SnTe (No. 221) by r²SCAN+rVV10 => G-modulus 6.0 GPa, tensile modulus 17.3 GPa, negative ratio of transverse to axial strain 0.44, ρ_calc 7.14 g/cm3, bulk modulus under hydrostatic loading 45.7 GPa, A^U 23 [experimental value: SnTe (Fm-3m): shear modulus = 20.8 GPa (isotropic average of measured elastic constants), Young's modulus = 51.2 GPa (ultrasonic pulse echo), Poisson's ratio = 0.267 (isotropic average of measured elastic constants); SnTe (cubic, Fm-3m): bulk modulus = 43.3 GPa (single crystal, 250 K, from single-crystal elastic constants); SnTe (β, cubic, Fm-3m): density = 6.445 g/cm³]
LiGaBr3 (No. 11) by r²SCAN+rVV10 => G-modulus 10.9 GPa, tensile modulus 27.3 GPa, negative ratio of transverse to axial strain 0.25, ρ_calc 3.97 g/cm3, bulk modulus under hydrostatic loading 18.0 GPa, A^U 0.16
Sc2W2C3 (No. 12) by r²SCAN => G-modulus 128 GPa, tensile modulus 309 GPa, negative ratio of transverse to axial strain 0.21, ρ_calc 9.05 g/cm3, bulk modulus under hydrostatic loading 159 GPa, A^U 0.71
La2HfO5 (No. 15) by r²SCAN => G-modulus 63.4 GPa, tensile modulus 166 GPa, negative ratio of transverse to axial strain 0.31, ρ_calc 7.31 g/cm3, bulk modulus under hydrostatic loading 145 GPa, A^U 0.60
La4Ni2Al5 (No. 10) by r²SCAN => G-modulus 17.4 GPa, tensile modulus 47.6 GPa, negative ratio of transverse to axial strain 0.36, ρ_calc 5.13 g/cm3, bulk modulus under hydrostatic loading 56.6 GPa, A^U 3.8
Sc8P3NSe4 (No. 166) by r²SCAN => G-modulus 70.7 GPa, tensile modulus 172 GPa, negative ratio of transverse to axial strain 0.22, ρ_calc 4.37 g/cm3, bulk modulus under hydrostatic loading 101 GPa, A^U 0.22
MnPd4Al (Cmmm) by r²SCAN => G-modulus 53.5 GPa, tensile modulus 145 GPa, negative ratio of transverse to axial strain 0.35, ρ_calc 9.62 g/cm3, bulk modulus under hydrostatic loading 161 GPa, A^U 1.5
RbInBr3 (P-3) by r²SCAN+rVV10 => G-modulus 6.4 GPa, tensile modulus 16.9 GPa, negative ratio of transverse to axial strain 0.31, ρ_calc 4.12 g/cm3, bulk modulus under hydrostatic loading 15.1 GPa, A^U 1.4
Ni3In4 (No. 12) by r²SCAN => G-modulus 33.6 GPa, tensile modulus 89.6 GPa, negative ratio of transverse to axial strain 0.33, ρ_calc 8.43 g/cm3, bulk modulus under hydrostatic loading 87.8 GPa, A^U 1.1
Ca4InGeN2 (No. 38) by r²SCAN => G-modulus 37.4 GPa, tensile modulus 91.3 GPa, negative ratio of transverse to axial strain 0.22, ρ_calc 3.77 g/cm3, bulk modulus under hydrostatic loading 53.7 GPa, A^U 0.30
YFeNi4 (Cmmm) by r²SCAN => G-modulus 74.4 GPa, tensile modulus 193 GPa, negative ratio of transverse to axial strain 0.29, ρ_calc 7.71 g/cm3, bulk modulus under hydrostatic loading 155 GPa, A^U 0.15
C24H20BNa (No. 121) by r²SCAN+rVV10 => G-modulus 5.6 GPa, tensile modulus 14.4 GPa, negative ratio of transverse to axial strain 0.29, ρ_calc 1.24 g/cm3, bulk modulus under hydrostatic loading 11.5 GPa, A^U 0.75
ZrTaAl4 (No. 216) by r²SCAN => G-modulus 100 GPa, tensile modulus 242 GPa, negative ratio of transverse to axial strain 0.21, ρ_calc 6.37 g/cm3, bulk modulus under hydrostatic loading 140 GPa, A^U 0.03
K2PdP2S6 (No. 62) by r²SCAN+rVV10 => G-modulus 9.4 GPa, tensile modulus 23.8 GPa, negative ratio of transverse to axial strain 0.27, ρ_calc 2.67 g/cm3, bulk modulus under hydrostatic loading 17.0 GPa, A^U 0.37
HfZrNi2Cu2Al2 (No. 115) by r²SCAN => G-modulus 56.7 GPa, tensile modulus 152 GPa, negative ratio of transverse to axial strain 0.34, ρ_calc 8.24 g/cm3, bulk modulus under hydrostatic loading 157 GPa, A^U 0.37
Sr2CuAgP2 (P-6m2) by r²SCAN => G-modulus 43.6 GPa, tensile modulus 107 GPa, negative ratio of transverse to axial strain 0.23, ρ_calc 5.11 g/cm3, bulk modulus under hydrostatic loading 64.0 GPa, A^U 0.21